{"compound": "MnCr2O4", "space_group": "F-43m", "system": "+2% biaxial strain in the (001) plane", "method": "HSE06 hybrid DFT", "largest on-site spin moment [μB]": 4.033}
{"compound": "thiospinel Sc₂MnS₄", "system": "+1.6% uniaxial deformation along [001]", "method": "r2SCAN meta-GGA", "largest on-site spin moment [μB]": 4.369, "experiment": "unstrained Sc2MnS4 (cubic spinel, Fd-3m): ordered moment = 5.27 μB (single crystal, for Mn, 1.38 K, single-crystal neutron diffraction refinement)"}
{"compound": "monoclinic CuIn₂Al₃O₈", "space_group": "Cm", "method": "BLYP", "largest on-site spin moment [μB]": 0.103}
{"compound": "Ce2SnS5", "space_group": "Pbam", "method": "r2SCAN meta-GGA", "largest on-site spin moment [μB]": 0.828, "experiment": "ordered moment = 1.15 μB (for Ce, in the basal plane, 1.8 K, SQUID magnetometry)"}
{"compound": "rhombohedral LiErSe₂", "space_group": "R3̄m", "system": "-1.2% isotropic strain within the (0001) plane", "method": "r2SCAN meta-GGA", "largest on-site spin moment [μB]": 2.965}
{"compound": "monoclinic Mn₅O₈", "space_group": "C2/m", "method": "HSEsol", "largest on-site spin moment [μB]": 4.382, "experiment": "ordered moment = 2.4 μB (for Mn, 9 K, neutron powder diffraction)"}
{"compound": "MgCoO2", "space_group": "Cm", "system": "-0.5% biaxial strain in the (100) plane", "method": "DFT (PBE)", "largest on-site spin moment [μB]": 2.362, "ΔE vs. the undeformed cell [meV atom⁻¹]": 0.356, "direction-averaged in-plane stress σip (positive for tension) [GPa]": -0.805}
{"compound": "orthorhombic Mn₃O₄", "space_group": "Fdd2", "system": "-2.4% uniaxial deformation along [001]", "method": "DFT (PBEsol)", "remark": "doubtful: differences from other cells or methods may come from unequal k-meshes, smearings or other settings", "largest on-site spin moment [μB]": 3.545, "experiment": "unstrained Mn3O4 (hausmannite, I41/amd): ordered moment = 3.25 μB (for Mn, 4.7 K, octahedral B' site)"}
{"compound": "rhombohedral Fe₃GaO₆", "space_group": "R3", "system": "under biaxial strain of +1% in the (0001) plane, other dimensions fixed", "method": "DFT-LDA", "largest on-site spin moment [μB]": 3.662}
{"compound": "FeOF", "space_group": "Pmn21", "system": "-3.6% biaxial strain in the (001) plane", "method": "DFT-LDA", "largest on-site spin moment [μB]": 3.758, "experiment": "unstrained FeOF (tetragonal, P42/mnm): ordered moment = 4.8 μB (for Fe, neutron diffraction)"}
{"compound": "Fe2Co4InAl", "space_group": "R-3m", "system": "+2.4% biaxial strain in the (0001) plane", "method": "DFT (PBE)", "largest on-site spin moment [μB]": 2.792, "ΔE vs. the undeformed cell [meV atom⁻¹]": 15.15, "direction-averaged in-plane stress σip (positive for tension) [GPa]": 7.793}
{"compound": "orthorhombic K₆FeBi₅", "space_group": "Pmmn", "method": "DFT (PBE)", "largest on-site spin moment [μB]": 2.820}